Crystal & Symmetry & Case & Theory & Remark & Result & experiment \\
\hline
ScGaAl$_{2}$O$_{6}$ & P$\bar{3}$m1, trigonal & +1.5% uniaxial strain along [0001] & GW (G0W0@PBE) & - & theoretical smallest valence-to-conduction band gap at the same k-point 5.447 eV & - \\
MgZnO$_{2}$ & C2/m, monoclinic & - & SevenNet-0 (machine-learned potential) & - & E$_{f}$ -2.04 eV per atom & - \\
MnFe$_{11}$Ir$_{4}$ & Pm$\bar{3}$m, cubic & - & OFR2 & - & average volume per atom 12.4 Å3/atom & - \\
Au$_{4}$Ga$_{3}$Sb & I4/mmm, tetragonal & on the lattice of Au4Sn3Sb & BEEF-vdW & - & theoretical energy band gap 0.00 eV & - \\
Ta$_{4}$Ir & I4/m, tetragonal & - & PBEsol & without LO-TO splitting & top zone-centre optical mode 201 1/cm & - \\
LaScO$_{3}$ & Imma, orthorhombic & - & WC & doubtful: it includes the strain energy of another functional's geometry & E$_{f}$ -3.72 eV per atom & - \\
Ta$_{2}$W$_{3}$Co$_{4}$ & P$\bar{3}$m1, trigonal & - & LDA & doubtful & D(E) averaged from about 0.2 eV below to about 0.2 eV above E$_{F}$ 1.210 states/eV per atom; spin polarisation near the Fermi level 3.87 %; maximum local spin moment 1.039 Bohr magnetons & - \\
Mo$_{7}$Co$_{6}$ & R$\bar{3}$m, rhombohedral & +4.5% uniaxial strain along [1-100] & EAM (force field) & - & strain energy per atom 20.85 meV per atom; uniaxial stress (+ tensile, − compressive) 10.74 GPa & - \\
TaNbC$_{2}$ & P$\bar{6}$m2, hexagonal & - & SCAN & - & E$_{f}$ -0.54 eV per atom & - \\
Cu$_{2}$Se & P$\bar{3}$m1, trigonal & - & r²SCAN+rVV10 & - & average volume per atom 15.5 Å3/atom & Cu2Se (F-43m): volume = 16.60 Å³/atom (diffraction) \\
AgCu$_{4}$Mg$_{3}$Zn & Fmm2, orthorhombic & - & PBEsol & - & average volume per atom 14.6 Å3/atom & - \\
1T-NbTe$_{2}$ & - & -2.4% uniaxial strain along [11-20], other dimensions held & HISS & - & D(E) averaged from about 0.2 eV below to about 0.2 eV above E$_{F}$ 0.475 states/eV per atom; mean Fermi speed 6.086 10⁵ m/s & - \\
LaCoAs & I4$_{1}$md, tetragonal & - & PBEsol & - & D(E) averaged from about 0.2 eV below to about 0.2 eV above E$_{F}$ 1.000 states/eV per atom; polycrystalline shear modulus in the Voigt-Reuss-Hill approximation 40.70 GPa; Young's modulus E in the Hill approximation 109.0 GPa; second-order elastic constant C$_{11}$ 158.6 GPa; second-order elastic constant C$_{12}$ 80.92 GPa; second-order elastic constant C$_{13}$ 89.36 GPa & - \\
NiC2N2SeS & Cm & spins 120° spiral & LDA+U & doubtful & energy measured from the state obtained with initially parallel spins 4.703 meV per Ni atom & - \\
C$_{2}$N$_{4}$O$_{4}$S$_{3}$ & C2/c, monoclinic & at 4.5 GPa & SCAN+rVV10 & - & electron effective mass m* 2.48 m_e & - \\
C$_{7}$H$_{5}$IO$_{2}$ & P2$_{1}$, monoclinic & at 3 GPa & HSE06+D3(BJ) & - & theoretical energy band gap 2.69 eV & - \\